DFT results

## CoPd (space group R-3m), (11-20) surface, 4.0 Å film
DFT-PBE results
average nearest-neighbor distance ⟨d_NN⟩: 2.476 angstrom
z_max − z_min of the slab's atomic positions: 2.725 angstrom
minimum atomic pair distance r_min: 2.217 angstrom

## PtNi2 (space group Immm), (001) surface, 3.9 Å film
PET-OMat-S (machine-learned potential) results
surface energy γ: 2.01 J m⁻²

## wolframite-type MgWO4 (space group P2/c), (001) surface, 9.9 Å film
DFT-PBEsol results
average nearest-neighbor distance ⟨d_NN⟩: 1.853 angstrom
z_max − z_min of the slab's atomic positions: 9.332 angstrom
minimum atomic pair distance r_min: 1.767 angstrom

## orthorhombic PZT 50/50 (space group Amm2)
DFT-PBE results
calculated widest band gap in the vicinity of the Fermi level: 2.324 eV
calculated E_LUMO − E_HOMO: 2.324 eV

## monoclinic hafnium titanate (space group P2/c), (001) facet, 10.2 Å film
DFT-PBE results
electron affinity (EA): 3.95 eV

## mercuric sulfate, Ga atom occupying a Hg lattice site in a sheet, 1 in 4
DFT-PBE results
remark: doubtful
electron affinity (EA): 6.17 eV

## monoclinic CdSbS2Br (space group C2/m), Bi atom occupying a Cd lattice site (next to 4 Br and 2 S), 1 in 6
PET-OMAD-S (machine-learned potential) results
energy of substitution: 0.69 eV

## Z-phase NbCrN, (100) facet, 7.6 Å film
DFT-PBE results
remark: doubtful
average nearest-neighbor distance ⟨d_NN⟩: 2.019 angstrom
z_max − z_min of the slab's atomic positions: 6.250 angstrom
minimum atomic pair distance r_min: 1.914 angstrom

## monoclinic BiSb3S2Te4 (space group Cm)
PBE+D3(BJ) results
lattice parameter a: 7.235 angstrom
unit cell dimension b: 4.181 angstrom
unit-cell edge length c: 19.38 angstrom

## Na2VBiO6 (space group R3)
PET-MAD-S 1.6 (machine-learned potential) results
Voigt–Reuss–Hill shear modulus: 36.83 GPa
Hill Young's modulus E_H: 95.43 GPa
elastic constant C11: 184.0 GPa
elastic constant C12: 92.09 GPa
elastic constant C13: 30.66 GPa
elastic constant C33: 93.11 GPa

## MgZnO2 (space group P4/mmm), (110) surface, 8.5 Å film
HSE03 results
calculated min. direct gap: 4.013 eV
experiment: MgZnO2 (alloy, P63mc): band gap 4.5 eV (film)

## TiSi3O8 (space group Immm), F substituting for O (site 2 of 3), 1 in 24
DFT-PBEsol results
energy of substitution: 0.48 eV

## trigonal molybdenum sulfide selenide (space group P-3m1), 2D slab, 2 layers
PBE+D3(BJ) results
valence band maximum below the vacuum level: 5.77 eV

## Bi8O8Te3Se (space group C2/m)
DFT-PBEsol results
bulk modulus B_0: 82 GPa

## chalcopyrite Ga2PAs
DFT-PBEsol results
remark: doubtful
ε_s: 14.1

## monoclinic WMoSTe3 (space group C2/m), 2D slab, 2 layers
DFT-HSE06 results
calculated min. direct gap: 1.427 eV